compound; space group; functional; result; lab value
Be3O7Zr2; P-421m; hybrid DFT (HSE06); calculated least direct gap 5.42 eV; -
MnInGaAlO6; P1; hybrid DFT (HSE06); calculated least direct gap 3.05 eV; -
chalcopyrite CuBSe2; I-42d; hybrid DFT (HSE06); calculated least direct gap 2.39 eV; -
BeMgS2; Pmn21; r2SCAN+rVV10; calculated least direct gap 2.95 eV; -
AlCa2O6Os; P21/c; hybrid DFT (HSE06); calculated least direct gap 2.42 eV; -
O7RuTeTi; P21; r2SCAN+rVV10; calculated least direct gap 0.17 eV; -
LiGaS2; I-42d; r2SCANh; "calculated least direct gap 3.50 eV; calculated band gap with spin-orbit coupling 3.47 eV; density 2.87 g/cm³; energy above competing phases 59 meV/atom"; "LiGaS2 (Pna21): band gap 4.15 eV, density 2.94 g/cm³ (calculated X-ray density); LiGaS2 (orthorhombic Pna21): band gap 4.15 eV (single crystal, optical absorption)"
BaInN5Nb2; P63/mmc; DFT (r2SCAN); calculated least direct gap 0.20 eV; -
F2NNb; Pbca; r2SCAN+rVV10; calculated least direct gap 2.98 eV; -
In2PdSe6Si; P31; r2SCAN+rVV10; calculated least direct gap 0.84 eV; -
MnOS3Sr2; P1; DFT (r2SCAN); calculated least direct gap 2.18 eV; -
Cu2FNbO4; C2; DFT (r2SCAN); calculated least direct gap 0.86 eV; -